Within r2SCAN-L, the (010) surface of Co2PtNi4 in Imm2 (8.7 Å film) is found to have an average DOS within approximately ±0.2 eV of the Fermi level of 1.181 states/eV per atom, a spin polarization near EF of -71.14 % and a maximum atom-resolved spin moment of 1.988 μB.
Within r2SCAN+rVV10, Nb₂MoRu in Fm-3m, #225 is found to have an average DOS within approximately ±0.4 eV of the Fermi level of 0.443 states/eV per atom.
Within optPBE-vdW, a silver-on-iridium substitution in IrRhCoAl₃ in P4mm, #99 (1 in 4) is found to have a substitution energy of 2.36 eV.
Within r2SCAN+D3(BJ), a neutral vacant selenium site (site 2 of 5) in HfPt₃Se₅Te₃ in P3m1, #156 (36-atom cell, from the pure elements) is found to have an energy of formation of 2.07 eV.
Within PET-OMat-S+D3(BJ) (machine-learned potential), Ag₃TaSSe₃ in R3m, #160 is found to have a bulk elastic modulus of 25 GPa.
Within r2SCAN+D3(BJ), a neutral vacant selenium site (next to 3 Hf) in Hf₂SnSe₆ in C2/m, #12 (27-atom cell, from the pure elements) is found to have an energy of formation of 2.92 eV.
Ga3Bi in P63/mmc was studied in WC (remark: doubtful), where its average DOS within approximately ±0.2 eV of the Fermi level equals 0.396 states/eV per atom.
Within HISS+SOC, RbLi₂SbBr₆(11-20) in R-3, #148 (10.3 Å film) (remark: doubtful: it includes the strain energy of another functional's geometry) is found to have a γ_surf of 0.12 J/m².
Ti₃Pt₅Ag₄ in Cm, #8 was studied in EAM (force field), where its polycrystalline shear wave velocity equals 1.691 km s⁻¹ and its Debye temperature from elastic constants equals 225.6 K.
Within optPBE-vdW, an antimony-on-lead substitution (site 3 of 5) in Pb₅CdSe₃Te₃ in Pmm2, #25 (1 in 10) is found to have a calculated largest eigenvalue gap in the neighborhood of the Fermi level of 0.377 eV and a calculated gap between the highest occupied and lowest unoccupied levels of 0.000 eV.
Mg₃Au₂In in Pmc2₁, #26 was studied in GGA-PBEsol, where its average DOS within approximately ±0.4 eV of the Fermi level equals 0.299 states/eV per atom, its Hill-averaged shear modulus GH equals 19.48 GPa, its VRH Young's modulus equals 52.79 GPa, its Poisson's ratio from the Hill-averaged bulk and shear moduli equals 0.355, its polycrystalline longitudinal sound velocity equals 3.226 km s⁻¹ and its polycrystalline shear wave velocity equals 1.530 km s⁻¹.
Within DD-RSH-CAM, RbTlS₅ in Cm, #8 is found to have a calculated largest eigenvalue gap in the neighborhood of the Fermi level of 3.477 eV and a calculated gap between the highest occupied and lowest unoccupied levels of 3.477 eV.
A neutral vacant copper site in Sr₃Sc₂Cu₂O₅Se₂ in I4/mmm, #139 (28-atom cell, from the pure elements) was studied in HSE (remark: doubtful: it includes the strain energy of another functional's geometry), where its energy of formation equals 0.95 eV.
The (010) surface of Ru3CoNi2 in Cm (7.8 Å film) was studied in GGA-PBEsol, where its γ_surf equals 3.07 J/m².
Within r²SCAN, V₃RuRh₄ in Amm2, #38 (remark: doubtful: a missing or small moment may come from starting with too little spin, or none) is found to have an average DOS within approximately ±0.4 eV of the Fermi level of 0.964 states/eV per atom.
A bismuth-on-arsenic substitution in Ge₂As₂Te₅ in P-3m1, #164 (1 in 8) was studied in revTPSS (remark: doubtful: it includes the strain energy of another functional's geometry), where its substitution energy equals -0.45 eV.
Ga3Al3PAs5 in Pmm2 was studied in EV93, where its calculated largest eigenvalue gap in the neighborhood of the Fermi level equals 1.837 eV and its calculated gap between the highest occupied and lowest unoccupied levels equals 1.837 eV.
Within HSE, stishovite (silica) in P4₂/mnm, #136 is found to have a calculated VBM–CBM gap of 7.65 eV. Experimentally, it has an optical gap of 8.75 eV (single crystal, 290 K, optical absorption threshold).
Within BEEF-vdW, a sheet of Eu3Bi2S4F4 in I4/mmm (2 layers) is found to have a calculated VBM–CBM gap of 0.00 eV.
In3GaAl2P6 in Cm was studied in r²SCAN, where its electron effective mass equals 0.35 m0.
Within HSE, ordered Sn₀.₇₅Ge₀.₂₅C in Cm, #8 (remark: doubtful) is found to have a calculated VBM–CBM gap of 0.52 eV.
Within GGA-PBEsol, Zr₆AuAg in I4/mmm, #139 is found to have an elastic constant C33 of 145.5 GPa, an elastic constant C44 of 71.46 GPa, a Poisson's ratio from the Hill-averaged bulk and shear moduli of 0.328, a polycrystalline longitudinal sound velocity of 4.541 km s⁻¹, a polycrystalline shear wave velocity of 2.300 km s⁻¹ and a Debye temperature from elastic constants of 279.1 K.
UAsS in P4/nmm, #129 was studied in PBEsol+SOC (remark: doubtful: the cells may be in different spin or electronic states, so their differences needn't come from the stated change), where its average DOS within approximately ±0.2 eV of the Fermi level equals 1.622 states/eV per atom, its maximum atom-resolved spin moment equals 1.285 μB and its maximum absolute local orbital moment equals 1.218 μB. Experiment gives it an ordered moment of 1.2 μB (ZrSiS type, for U).
NbCrTe₅(010) in P2₁/m, #11 (5.7 Å film) was studied in HSE, where its calculated VBM–CBM gap equals 0.36 eV.
The (11-20) surface of PbGeTeO6 in P312 (7.7 Å film) was studied in LDA, where its ionization potential (IP) equals 7.19 eV.
Li₅ReN₄(010) in Pmmn, #59 (13.4 Å film) was studied in PET-OMat-S (machine-learned potential), where its γ_surf equals 0.87 J/m².
Within HSE03, Pt₄GaSn in P4/mmm, #123 is found to have an average DOS within approximately ±0.2 eV of the Fermi level of 0.301 states/eV per atom.
A neutral O interstitial in Ca5Sn2Sb in I4/mcm (32-atom cell) was studied in r²SCAN, where its average DOS within approximately ±0.4 eV of the Fermi level equals 0.247 states/eV per atom.
Cr3As in Pm-3n was studied in SG4, where its average DOS within approximately ±0.4 eV of the Fermi level equals 0.876 states/eV per atom.
The neutral boron interstitial in La₂Pd₆Zn in P-3m1, #164 (27-atom cell) was studied in HSE, where its average DOS within approximately ±0.4 eV of the Fermi level equals 0.256 states/eV per atom.
Within HSE, V₃Mo₂Ru(110) in P4/mmm, #123 (8.5 Å film) is found to have a calculated VBM–CBM gap of 0.00 eV.
AsP in R-3m, #166 was studied in HSE06+D3(BJ) (remark: doubtful: it relaxed to a cell whose proportions differ from the given one's by over 8%), where its average DOS within approximately ±0.4 eV of the Fermi level equals 0.130 states/eV per atom.